crystal	space group	method	result	measured
Zn₈Be₈Ge₁₅RuN₃₂	P4̄, #81	B3LYP	calculated E_gap 2.43 eV	-
Cs4TiO4	P42/nmc	r2SCAN	net magnetic moment μ 0.00 μB per atom	-
Ba₃O₂(O₂)	P6₃/mmc, #194	r2SCAN	ΔE vs. competing phases 81 meV/atom	-
Nb₆AuBi	Cmcm, #63	r2SCAN	bulk modulus K 124 GPa	-
RbIO₃	R3m, #160	r2SCAN	cell volume per atom 18.7 Å3/atom	RbIO3 (Pm-3m): volume 18.47 Å³/atom (diffraction)
ScNiCu₂	Pmmn, #59	r2SCAN	current spin polarisation (positive for majority spin) 0.00 %; min. plasma freq. over all directions 3.81 eV; largest principal value of the plasma frequency tensor 4.99 eV; electron mean free path–resistivity product λρ_0 13.1 10⁻¹⁶ Ω m²; best-axis resistivity scaling figure of merit ρ_0 × λ 11.6 10⁻¹⁶ Ω m²; resistivity scaling figure of merit ρ_0 × λ (worst axis) 16.3 10⁻¹⁶ Ω m²	-
Ag₃Sn₅P₆	R3m, #160	r2SCAN	volumetric mass density 6.21 g/cm^3; ΔE vs. competing phases 160 meV/atom; cohesive energy of the solid 3.13 eV atom⁻¹; electronic DOS g(E_F) 0.27 per eV per atom	-
Ca₂Mg₂ZrSi₃O₁₂	I4₁/acd, #142	HSE06	calculated E_gap 4.86 eV	-